Computed values

Formula; Space group; Case; Method; Remark; Result; experiment
Fe2Co3NiPd2; P-1; -; HISS; -; net magnetization 1.70 μB per atom; -
delafossite silver aluminate; R-3m, #166; -; MS2; -; "E_onset (α = 10 μm⁻¹) 2.875 eV; 589 nm reflectivity 20.91 %; index of refraction n for 589 nm light 2.686; extinction coefficient at 589 nm 0.000; index of refraction n for 193 nm light 0.864; extinction coefficient at 193 nm 0.958"; -
TaPd2; I4/mmm; (001) surface, 16.7 Å film; HSE06; -; calculated bandgap energy 0.00 eV; -
IrBa2O4; P4/mmm, #123; N at the O position, site fraction 1/16; HSE06; not the ground state; "unit cell dimension a 6.085 Å; c lattice constant 3.636 Å; mean dopant–nearest-neighbour distance 1.685 Å; relative change in volume per atom 0.269 %"; -
ZrLu2O5; Cmcm, #63; -; mBEEF; doubtful: it includes the strain energy of another functional's geometry; E_form -3.82 eV/atom; -
Y5BSe4; I4/m; Sc substituting for Y (next to 2 B and 4 Se), 1 in 15; r2SCAN; -; substitutional energy 0.62 eV; -
PdPt11Te6; Cm; middle pair; optB88-vdW; doubtful: it includes the strain energy of another functional's geometry; pairwise interaction energy ΔE_int (positive = repulsive) 0.222 eV; -
kesterite copper zinc germanium sulfide; -; Se at the Ge position, site fraction 1/4; PBEsol+D3(BJ); -; "calculated largest spacing between adjacent energy levels near the Fermi level 0.479 eV; calculated highest occupied to lowest unoccupied eigenvalue gap 0.479 eV"; undoped Cu2ZnGeS4 (I-4): band gap 2.11 eV (10 K, optical transmission)
Zn2Cd3Te5; Cm, #8; -; BEEF-vdW; -; electron effective mass m* 0.07 m_e; -
AgCrTe2; R-3m; (10-10) surface, 3.4 Å film; PBEsol; -; net magnetization 0.79 μB per atom; -
BaCo6As4; I4/mmm; Ga substituting for As (4-fold site), 1 in 16; r2SCAN; -; DOS within ~0.4 eV of EF 0.650 states/eV per atom; -
CdAgSc2; Pmma, #51; -; r2SCAN; -; "unit cell dimension a 4.930 Å; lattice parameter b 3.446 Å; c lattice constant 9.847 Å; ρ_calc 6.159 g/cm3; ⟨dNN⟩ 2.955 Å; average distance d_avg from Cd to the 14 nearest atoms 3.225 Å"; -
Li2RhAl; F-43m; -; SCAN+rVV10; -; "589 nm reflectivity 68.44 %; index of refraction n for 589 nm light 1.784; index of refraction n for 193 nm light 1.114; extinction coefficient at 193 nm 1.179"; -
Mn2PAs(010) surface; Pmn21, #31; film 10.6 angstroms in thickness; r2SCAN; -; net magnetization 1.24 μB per atom; -
ZnCd3S2Te2; Pmm2, #25; P at the Te position (next to 2 Cd and 2 Zn), site fraction 1/8; HSE06; -; substitutional energy 1.72 eV; -
Bi2S2Te; R3m, #160; freestanding sheet, 2 ML; HSE06+D3; -; energy of cleavage 0.29 J m-2; -
B3NPAs; Cm, #8; neutral antisite N on the As sublattice, 24-atom host supercell, chemical potentials taken from the elemental phases; optB86b-vdW; doubtful: it includes the strain energy of another functional's geometry; formation enthalpy -0.97 eV; -
Ca4Pd2N; I4/mmm; neutral O interstitial, 35-atom cell; AM05; -; DOS within ~0.4 eV of EF 0.329 states/eV per atom; -
half-Heusler NiErSb; F-43m, #216; -; HSE12; -; highest spin magnetic moment among all atomic sites 3.025 μ_B; -
RbCsH2Cl4; I422, #97; -; HISS+SOC; -; calculated lowest direct band-gap energy E_dir 7.136 eV; -
HfCo2P2; P-3m1; (11-20) surface, 12.7 Å film; r2SCAN; -; "⟨dNN⟩ 2.239 Å; film thickness (nucleus to nucleus) 11.13 Å; separation of the closest pair of atoms 2.095 Å"; -
Al3Cu2Pt3; P4mm, #99; neutral antisite Al on the Cu sublattice (next to 8 Al and 4 Pt), 32-atom host supercell, chemical potentials taken from the elemental phases; TM; doubtful: it includes the strain energy of another functional's geometry; formation enthalpy -0.59 eV; -
BPSe4; P222, #16; As at the Se position (site 1 of 2), site fraction 1/32; TM; -; "cell spin magnetic moment 1 μ_B; highest spin magnetic moment among all atomic sites 0.132 μ_B"; -
Al3Ga3In2Sb8; P1, #1; neutral In vacancy (site 1 of 2), 32-atom host supercell, chemical potentials taken from the elemental phases; PBEsol; doubtful; formation enthalpy 1.94 eV; -
Sn3Ge2Si3; P3m1, #156; neutral antisite Si on the Ge sublattice (next to 4 Si), 32 atoms/cell; r2SCAN; -; "avg. 1NN radial relaxation around the defect (+ outward, − inward) -0.042 Å; largest displacement magnitude among host-lattice atoms 0.045 Å"; -
zinc oxide (ZnO); Pnma, #62; -; LDA; -; calculated bandgap energy 0.77 eV; ZnO (hexagonal): band gap 3.2 eV (300 K, direct)
ZrAu2Ga; Fm-3m; Cu substituting for Au, 1 in 16; HSE06; -; DOS within ~0.4 eV of EF 0.267 states/eV per atom; -
AgLaMgSi2; I-4m2, #119; neutral Ag vacancy, 25 atoms/cell; optB88-vdW; -; DOS within ~0.4 eV of EF 0.403 states/eV per atom; -
Y3PBi2(10-10) surface; P-3m1, #164; film 14.6 angstroms in thickness; PBEsol; -; electron work function 3.46 eV; -
YPtSn; P-62m; -; PET-OMat-S (machine-learned potential); -; lowest ω_opt(Γ) (< 0 if imaginary) 71.60 cm-1; -
stannite ZnCu2SiTe4; -; Pb at the Si position, site fraction 1/5; vdW-DF2; doubtful: it includes the strain energy of another functional's geometry; substitutional energy -0.07 eV; -
AlZnBaSi2(100) surface; I-4m2, #119; film 6.7 angstroms in thickness; MS0; -; electron work function 3.35 eV; -